According to vdW-DF-cx, layered perovskite Sr2RuO4 (I4/mmm) (-2.25% biaxial strain in the (001) plane, other dimensions held) has an electronic DOS in a window of about ±0.2 eV centered on the Fermi energy of 0.415 states/eV per atom.
At the r2SCAN level, Sn2GePb (Pmm2) (applied [010]–[001] shear of +3.6%) shows an electronic DOS in a window of about ±0.2 eV centered on the Fermi energy of 0.106 states/eV per atom.
At the LDA level, Bi2S3 (R-3m) shows an electronic DOS in a window of about ±0.2 eV centered on the Fermi energy of 0.241 states/eV per atom.
At the PBEsol level, HfSnSe3Te (Cm) (+3% isotropic strain within the (100) plane) shows an electronic DOS in a window of about ±0.2 eV centered on the Fermi energy of 0.429 states/eV per atom.
According to PBE, Li2CdSnPb2 (R3m) has an electronic DOS in a window of about ±0.2 eV centered on the Fermi energy of 0.351 states/eV per atom, an isotropic shear modulus μ (Hill approximation) of 7.57 GPa, a VRH Young's modulus of 21.03 GPa, a C11 of 43.84 GPa, a C12 of 24.79 GPa and a C13 of 23.65 GPa.
At the PBE+D3(BJ) level, In2GaSe2S2 (P3m1) shows an electronic DOS in a window of about ±0.2 eV centered on the Fermi energy of 0.441 states/eV per atom.
According to PBEsol, Pb2ZrNbO6 (P4mm) (+1.2% isotropic strain within the (001) plane) (remark: doubtful: the average over energy may be far from the value at the Fermi level itself, and can even change the other way) has an electronic DOS in a window of about ±0.2 eV centered on the Fermi energy of 0.318 states/eV per atom.
According to LDA, Nb2VCN2 (I4mm) has an electronic DOS in a window of about ±0.2 eV centered on the Fermi energy of 0.749 states/eV per atom and a maximum local spin moment of 0.000 μB.
At the PBEsol level, MoSi3C4 (P3m1) shows an electronic DOS in a window of about ±0.2 eV centered on the Fermi energy of 0.261 states/eV per atom.
At the optB88-vdW level, AuAgCd2 (Fm-3m) shows an electronic DOS in a window of about ±0.2 eV centered on the Fermi energy of 0.257 states/eV per atom and a mean Fermi speed of 14.46 10⁵ m/s.
According to PBE, BaReO3 (Pm-3m) ((111)-plane biaxial strain: +1.5%, cell clamped out of plane) has an electronic DOS in a window of about ±0.2 eV centered on the Fermi energy of 0.639 states/eV per atom, a total energy per atom referenced to zero strain of 7.456 meV per atom and a mean in-plane stress (negative in compression) of 5.948 GPa.
According to PBEsol, GaSb3N4 (P-43m) has an electronic DOS in a window of about ±0.2 eV centered on the Fermi energy of 0.437 states/eV per atom.
According to PBE, TiFeCoPt (P4mm) (+3% strain along [110], no Poisson relaxation) has an electronic DOS in a window of about ±0.2 eV centered on the Fermi energy of 0.928 states/eV per atom, a mean Fermi speed of 2.127 10⁵ m/s, a spin polarisation of the electronic states near the Fermi level of -69.66 %, a maximum local spin moment of 2.308 μB and a uniaxial stress (tension positive) of 7.845 GPa.
According to rev-vdW-DF2, NbSn2S3Se3 (P3m1) has an electronic DOS in a window of about ±0.2 eV centered on the Fermi energy of 0.310 states/eV per atom.
At the PBE level, FeB-type YNi ((001)-plane biaxial strain: +1.6%, cell clamped out of plane) shows an electronic DOS in a window of about ±0.2 eV centered on the Fermi energy of 0.763 states/eV per atom.
According to SCAN, SnHgSTe (Pmm2) (cell parameters taken from PbHgSTe) has an electronic DOS in a window of about ±0.2 eV centered on the Fermi energy of 0.137 states/eV per atom.
According to LDA, Zr4CN3 (Pm-3m) has an electronic DOS in a window of about ±0.2 eV centered on the Fermi energy of 0.282 states/eV per atom, an isotropic shear modulus μ (Hill approximation) of 179.8 GPa, a VRH Young's modulus of 444.3 GPa, a C11 of 608.6 GPa, a C12 of 115.4 GPa and a C44 of 145.3 GPa.
According to PBE, epsilon-TaN (P-62m) has an electronic DOS in a window of about ±0.2 eV centered on the Fermi energy of 0.095 states/eV per atom.
According to PBEsol, RuIr4Co3 (P2) (applied [001]–[010] shear of +6.75%) has an electronic DOS in a window of about ±0.2 eV centered on the Fermi energy of 1.289 states/eV per atom, a spin polarisation of the electronic states near the Fermi level of 1.85 %, a maximum local spin moment of 1.189 μB, a total energy per atom referenced to zero strain of 37.26 meV per atom and a σ_shear of 13.75 GPa.
At the LDA level, ZrIr4Hg (F-43m) (cell parameters taken from ZrIr4In) shows an electronic DOS in a window of about ±0.2 eV centered on the Fermi energy of 0.889 states/eV per atom.
At the PBE level, AuPbO2 (P6_3/mmc) (under uniaxial strain of +1.6% in the [0001] direction) shows an electronic DOS in a window of about ±0.2 eV centered on the Fermi energy of 0.376 states/eV per atom, a total energy per atom referenced to zero strain of 1.802 meV per atom and a uniaxial stress (tension positive) of 1.897 GPa.
According to r2SCAN, RuCrCN (P6_3mc) has an electronic DOS in a window of about ±0.2 eV centered on the Fermi energy of 0.677 states/eV per atom.
According to PBE, B2 ScRu has an electronic DOS in a window of about ±0.2 eV centered on the Fermi energy of 0.942 states/eV per atom and a mean Fermi speed of 5.119 10⁵ m/s.
At the LAK level, Au4NCl (I-4m2) shows an electronic DOS in a window of about ±0.2 eV centered on the Fermi energy of 0.160 states/eV per atom.
According to PBE, BiCo6InN2 (P4/mmm) has an electronic DOS in a window of about ±0.2 eV centered on the Fermi energy of 0.715 states/eV per atom, a spin polarisation of the electronic states near the Fermi level of -60.56 % and a maximum local spin moment of 1.045 μB.
According to PBEsol+SOC, Au (Fm-3m) has an electronic DOS in a window of about ±0.2 eV centered on the Fermi energy of 0.310 states/eV per atom and a mean Fermi speed of 12.59 10⁵ m/s.
According to rev-vdW-DF2, PbSi4CGe4 (R3m) (at 6 GPa) has an electronic DOS in a window of about ±0.2 eV centered on the Fermi energy of 0.235 states/eV per atom.
According to revPBE, TiNbC2 (P4/mmm) has an electronic DOS in a window of about ±0.2 eV centered on the Fermi energy of 0.328 states/eV per atom and a mean Fermi speed of 6.184 10⁵ m/s.
According to PBE, Fe2O3 (R-3c) (under uniaxial strain of -1% in the [0001] direction) has an electronic DOS in a window of about ±0.2 eV centered on the Fermi energy of 0.794 states/eV per atom, a spin polarisation of the electronic states near the Fermi level of -98.57 %, a maximum local spin moment of 0.944 μB, a total energy per atom referenced to zero strain of 0.642 meV per atom and a uniaxial stress (tension positive) of -2.286 GPa. As measured, unstrained Fe2O3 (hematite, R-3c) has an ordered moment of 4.9 μB (for Fe, bulk).
According to PBE, ordered Cd0.5Hg0.5S0.5Te0.5 (P4/mmm) has an electronic DOS in a window of about ±0.2 eV centered on the Fermi energy of 0.283 states/eV per atom.
According to PBEsol, NiSi (F-43m) has an electronic DOS in a window of about ±0.2 eV centered on the Fermi energy of 0.490 states/eV per atom and a mean Fermi speed of 8.319 10⁵ m/s.
According to PBE, L10 NiFe (P4/mmm) has an electronic DOS in a window of about ±0.2 eV centered on the Fermi energy of 0.634 states/eV per atom, a mean Fermi speed of 4.849 10⁵ m/s, a spin polarisation of the electronic states near the Fermi level of -51.41 % and a maximum local spin moment of 2.828 μB. When NiFe (alloy, Fm-3m) is measured, the ordered moment is 2.6 μB (for Fe, neutron diffuse scattering).